Computed values

MgZn2Se2Te (space group P3m1) by r2SCAN → formation energy -0.90 eV per atom
ordered Ba0.25Ca0.75O (space group Cmmm) by r2SCAN → formation energy -3.03 eV per atom
Al1 C2 Ta2 Ti3 (space group P3m1) by PET-OMat-S (machine-learned potential) → formation energy -0.53 eV per atom
O2 Se1 Sr4 Te1 (space group Amm2) by PBEsol → formation energy -2.26 eV per atom
Rh4NiPtAl6 (space group C2/m) by MACE-MPA-0 (machine-learned potential) → formation energy -1.00 eV per atom
Au1 Bi1 Rb2 (space group Cmcm) by WC → formation energy -0.41 eV per atom
RePtS2Se2 (space group Cm) by rev-vdW-DF2 → formation energy -0.21 eV per atom
Al3 As1 In1 Sb3 (space group P3m1) by LDA (remark: doubtful: it includes the strain energy of another functional's geometry) → formation energy -0.16 eV per atom
C14 ZrMn2, ferromagnetic order by LDA → formation energy -0.21 eV per atom; vs experimental value: ZrMn2 (P63/mmc): formation enthalpy -66.6 kJ/mol (high-temperature drop calorimetry)
Pb6 S2 Se1 Te3 (space group C2/m) by WC → formation energy -0.44 eV per atom
Cr1 H5 Ti1 (space group Immm) by r²SCAN+rVV10 (remark: doubtful: it includes the strain energy of another functional's geometry) → formation energy 0.06 eV per atom
SnPt2MoSe8 (space group P2/m) by vdW-DF3-opt2 (remark: doubtful: it includes the strain energy of another functional's geometry) → formation energy -0.30 eV per atom
C1 P1 V3 (space group Cmcm) by PBEsol → formation energy -0.78 eV per atom
Hf1 Pt1 S6 Sn1 (space group P-31c) by optB88-vdW (remark: doubtful: it includes the strain energy of another functional's geometry) → formation energy -1.01 eV per atom
Be2Mg5ZnS8 (space group C2) by MACE-MPA-0 (machine-learned potential) → formation energy -1.22 eV per atom
Cu1 Pt5 Si1 (space group P4/mmm) by PBEsol → formation energy -0.33 eV per atom